Computed values

When Fe3Au (Pm-3m) is calculated with PBEsol, the θ_D^el is 353.8 K. When MgAl2ZrO6 (Imm2) is calculated with r2SCAN (remark: doubtful: it includes the strain energy of another functional's geometry), the formation energy is -3.32 eV/atom. When ordered PtGe0.5Si0.5 (P2_1/m) is calculated with PET-OMat-S (machine-learned potential), the volume is 16.1 Å^3/atom. We ran LDA on Pb3AsPO8 (R3m) (at 4 GPa) (remark: doubtful) and found that its hole effective mass m_h* harmonically averaged over directions is 1.498 m0. When ordered In0.5Ga0.5Se (P3m1) (+3% uniaxial strain along [11-20], other dimensions held) is calculated with PBEsol+D3(BJ), the strain energy is 5.507 meV per atom and the σ_uniaxial (tensile > 0) is 2.233 GPa. We ran GFN1-xTB (tight binding) on SnSi11 (C222) (-0.75% biaxial strain in the (001) plane) and found that its volume is 17.0 Å^3/atom. When α-sodium hydroxide (-3% uniaxial strain along [010]) is calculated with PBE (remark: without LO-TO splitting), the highest-frequency Γ mode without LO–TO splitting is 3712 1/cm. We ran PBE on MnCoZn12 (Cmmm) and found that its volume is 15.1 Å^3/atom. We ran PBEsol on CdZnS2 (P3m1) (-1.2% uniaxial strain along [0001]) and found that its lowest zone-center optical phonon frequency (negative if imaginary) is 52.86 1/cm. When ordered In0.5Ga0.5Se0.5Te0.5 (P3m1) (+5.4% shear strain between [11-20] and [1-100]) is calculated with PBE+D3(BJ) (remark: doubtful: the gap is so narrow that the bands may be inverted), the effective mass of electrons is 0.07 m0. We ran PBE on LaYAl2O6 (P4/mmm) (remark: doubtful: it includes the strain energy of another functional's geometry) and found that its formation energy is -3.18 eV/atom. When WSSe (P-6m2) (at 1 GPa) is calculated with GFN1-xTB (tight binding), the calculated band gap is 1.32 eV. Measurements on WSSe (P3m1) find an optical gap of 1.89 eV (film, 1 layer, 4 K, reflectance contrast and photoluminescence). We ran HSE06@PBE on ordered Mg0.5Zn0.5S (Cm) (+2.4% biaxial strain in the (001) plane, other dimensions held) and found that its calculated lowest direct bandgap is 3.619 eV. We ran MACE-MPA-0 (machine-learned potential) on La2CoAlO6 (P4/mmm) and found that its volume is 11.3 Å^3/atom. We ran HSE06@PBE on Sr2LaRuO6 (R-3) and found that its largest local spin magnetic moment μ_spin is 2.015 Bohr magnetons. When Hf3Zr4In (Pmm2) is calculated with MACE-MPA-0 (machine-learned potential), the Voigt–Reuss–Hill shear modulus is 38.79 GPa and the isotropic Young's modulus in the Voigt–Reuss–Hill (VRH) scheme is 102.8 GPa.